DFT results

When Sr5Mg in R32 is calculated with PET-OMAD-S (machine-learned potential), the V/N is 46.0 A^3/atom. When BaMgO2 in P3_121 is calculated with HSE06, the V/N is 16.9 A^3/atom. We ran r2SCAN+D3(BJ) on MoReS4 in Cm and found that its V/N is 17.8 A^3/atom. We ran PBEsol on Sc4Mn4PbSi3 in I4mm and found that its V/N is 16.6 A^3/atom. We ran r2SCAN+D3(BJ)-ATM on MgMoF6 in C2/m and found that its V/N is 12.7 A^3/atom. When Mg5HgO6 in C2/m is calculated with rev-vdW-DF2, the V/N is 10.4 A^3/atom. We ran PBEsol on BaSrSn2O4 in Pmm2 and found that its V/N is 21.9 A^3/atom. We ran PET-OMat-S (machine-learned potential) on In2AlGaS4 in C2 and found that its V/N is 26.3 A^3/atom. When Fe5Pt4Ni in Pmmm is calculated with PBEsol, the V/N is 12.9 A^3/atom. When SrCd6ZnAg3 in Amm2 is calculated with PBEsol, the V/N is 21.3 A^3/atom. We ran r2SCAN on Ni5S7O in Cm and found that its V/N is 14.9 A^3/atom. When Pd3MnS4 in P4_2/m is calculated with r2SCAN, the V/N is 17.7 A^3/atom. We ran SevenNet-l3i5 (machine-learned potential) on Ba3CaAg4Se2Te2F4 in I4mm and found that its V/N is 23.7 A^3/atom. We ran r2SCAN on Ra2PdO3 in Immm and found that its V/N is 18.9 A^3/atom. We ran LDA on BSe in Fmm2 and found that its V/N is 16.0 A^3/atom. We ran PET-MAD-S 1.6 (machine-learned potential) on WPtAg in P4/nmm and found that its V/N is 16.1 A^3/atom. We ran PBEsol on MgSnBr6 in R-3 (remark: doubtful: it relaxed to a cell whose proportions differ from the given one's by over 8%) and found that its V/N is 28.0 A^3/atom. We ran PBEsol on δ-Cr and found that its V/N is 11.3 A^3/atom. As measured, Cr (Im-3m) has a volume of 11.99 Å³/atom (diffraction). When Sr4Au4BiSb in P4/m is calculated with SOGGA, the V/N is 26.8 A^3/atom. We ran PBEsol on AlGaSbAs in Cmmm and found that its V/N is 27.2 A^3/atom. We ran vdW-DF-cx on Ir4AgCu in Amm2 and found that its V/N is 14.3 A^3/atom. When zinc-blende CdTe in F-43m is calculated with r2SCAN, the V/N is 35.3 A^3/atom. As measured, it has a volume of 34.01 Å³/atom (diffraction). When Mg2Si in Fm-3m is calculated with PBEsol, the V/N is 21.1 A^3/atom. In the lab, Mg2Si (Fm-3m) shows a volume of 21.34 Å³/atom (diffraction). When V6W5Mo in Immm is calculated with PBEsol, the V/N is 14.1 A^3/atom. When Sb4SeTe5 in P2/m is calculated with LDA, the V/N is 29.7 A^3/atom. We ran r2SCAN on Ca4AuAgN2 in Amm2 and found that its V/N is 19.9 A^3/atom. We ran r2SCAN on HfTiMo2N2 in Imma and found that its V/N is 12.5 A^3/atom. We ran PBEsol on Cd4AlGa3Bi4Te4 in R3m and found that its V/N is 32.7 A^3/atom. We ran LDA on MoTlOCl4 in C2 (remark: doubtful) and found that its V/N is 20.9 A^3/atom. We ran PBEsol on BaZnO2 in Pna2_1 and found that its V/N is 16.7 A^3/atom. In experiments on BaZnO2 (P3121), the volume is 16.84 Å³/atom (diffraction). We ran MACE-MPA-0+D3(BJ) (machine-learned potential) on KHBr2 in P63/mmc and found that its V/N is 35.3 A^3/atom. We ran r2SCAN on Cs2CdSnTe4 in I-42m and found that its V/N is 40.6 A^3/atom.